Simulation summary

| crystal | symmetry | system | theory | result | measured |
|---|---|---|---|---|---|
| TiZrNbN3 | Fmm2 | - | PBEsol | lattice constant a 4.393 Å; lattice constant b 4.394 Å; lattice constant c 13.15 Å; density 7.171 g/cm³; mean distance to the nearest neighbour 2.131 Å; mean distance from Ti to its 6 nearest neighbours 2.181 Å | - |
| cubic Ba2ZrTiO6 | Fm-3m, #225 | Hf-for-Zr substitution, 1-in-4 replacement | PBEsol | lattice constant a 8.137 Å; mean distance from the doped site to its 6 nearest neighbours 2.085 Å; change in volume per atom -0.196 % | - |
| tetragonal KCu4Se3 | P4/mmm, #123 | - | r2SCAN | lattice constant a 3.975 Å; lattice constant c 9.847 Å | a = 4.019, c = 9.72 Å |
| monoclinic HfTiO4 | P2_1/m, #11 | - | r2SCAN | lattice constant a 6.182 Å; lattice constant b 3.860 Å; lattice constant c 9.312 Å | - |
| rhombohedral InGa3O6 | R3, #146 | - | LDA | lattice constant a 5.090 Å; lattice constant c 13.56 Å; density 6.877 g/cm³; mean distance to the nearest neighbour 1.940 Å; mean distance from Ga to its 6 nearest neighbours 1.997 Å | - |
| PtSe2 | - | sheet | PBEsol | lattice constant a 3.700 Å; height between the outermost atoms 2.593 Å | - |
| cubic FeIn2S4 | Fd-3m, #227 | Co-for-In substitution, 12.5% Co doping | PBE | lattice constant a 10.52 Å; mean distance from the doped site to its 6 nearest neighbours 2.366 Å; change in volume per atom -4.139 % | - |
| tetragonal LaOI | P4/nmm, #129 | - | PBE+D3(BJ) | lattice constant a 4.141 Å; lattice constant c 9.002 Å; density 6.064 g/cm³; mean distance to the nearest neighbour 2.749 Å; mean distance from La to its 4 nearest neighbours 2.389 Å | a = 4.14, c = 9.14 Å (PbFCl type) |
| rhombohedral Bi3Se4 | R-3m, #166 | S-for-Se substitution (6-fold site), 6.25% S doping | PBE+D3(BJ) | lattice constant a 4.316 Å; lattice constant c 36.67 Å; mean distance from the doped site to its 6 nearest neighbours 3.005 Å; change in volume per atom -0.516 % | - |
| B1 SrSe | - | - | r2SCAN | lattice constant a 6.278 Å; density 4.473 g/cm³; mean distance to the nearest neighbour 3.139 Å; mean distance from Se to its 6 nearest neighbours 3.139 Å | a = 6.24 Å (NaCl type), density 4.53 g/cm³ (NaCl type, calculated (X-ray) density) |
| monoclinic Bi2Sb2S3Te3 | Cm, #8 | Ge-for-Bi substitution (next to 6 S), 1-in-6 replacement | PBE+D3(BJ) | lattice constant a 7.086 Å; lattice constant b 4.116 Å; lattice constant c 19.11 Å; mean distance from the doped site to its 6 nearest neighbours 2.830 Å; change in volume per atom -1.724 % | - |
| tetragonal YPaO4 | I4_1/amd, #141 | - | r2SCAN | lattice constant a 5.367 Å; lattice constant c 10.71 Å; density 8.263 g/cm³; mean distance to the nearest neighbour 2.302 Å; shortest distance between two atoms 2.291 Å | - |
| CsCl-type SrCd | - | - | r2SCAN | lattice constant a 4.041 Å | a = 4.003 Å (cubic) |
| CuZn | R-3m | - | PBEsol | lattice constant a 2.614 Å; lattice constant c 12.51 Å | - |
| AgSnSe2 | R-3m | - | PBE | lattice constant a 4.065 Å; lattice constant c 19.78 Å | - |
| PtSSe | P-3m1 | - | PBE+D3(BJ) | lattice constant a 3.672 Å; lattice constant c 9.521 Å | - |
| pyrargyrite Ag3SbS3 | - | Mg-for-Sb substitution, 1-in-4 replacement | PBE | lattice constant a 10.96 Å; lattice constant c 9.543 Å; mean distance from the doped site to its 3 nearest neighbours 2.377 Å; change in volume per atom -0.251 % | - |
| In6P3Sb2As | Cm | - | PBEsol | lattice constant a 7.496 Å; lattice constant b 12.99 Å; lattice constant c 7.521 Å; density 5.289 g/cm³; mean distance to the nearest neighbour 2.602 Å; mean distance from As to its 4 nearest neighbours 2.619 Å | - |
| orthorhombic Al3P2As | Imm2, #44 | - | LDA | lattice constant a 3.895 Å; lattice constant b 11.69 Å; lattice constant c 5.508 Å | - |
| rhombohedral NiPtF6 | R-3, #148 | - | PBEsol | lattice constant a 4.909 Å; lattice constant c 13.57 Å | a = 5.005 Å (X-ray diffraction) |
| NaLiAl2Se4 | C2221 | - | PBEsol | lattice constant a 9.136 Å; lattice constant b 9.609 Å; lattice constant c 9.165 Å | - |
| cubic LaY3Se4 | Pm-3m, #221 | Zr-for-La substitution, 1-in-4 replacement | r2SCAN | lattice constant a 5.811 Å; mean distance from the doped site to its 6 nearest neighbours 2.792 Å; change in volume per atom -2.335 % | - |
| In2S3 | Cm | - | PBEsol | lattice constant a 6.757 Å; lattice constant b 11.90 Å; lattice constant c 3.927 Å; density 4.212 g/cm³; mean distance to the nearest neighbour 2.438 Å; mean distance from S to its 2 nearest neighbours 2.470 Å | In2S3 (I41/amd): density 4.63 g/cm³ |
| tetragonal GaBP2 | P-4m2, #115 | - | r2SCAN | lattice constant a 3.488 Å; lattice constant c 5.144 Å | - |